First-principles data

When V₅B₂Si (space group I4/mcm) ((100) plane strained biaxially by -1.6%) is calculated with DFT (PBEsol), the V/N is 10.6 Å³ per atom. As measured, unstrained V5B2Si (I4/mcm) has a volume of 11.38 Å³/atom (diffraction).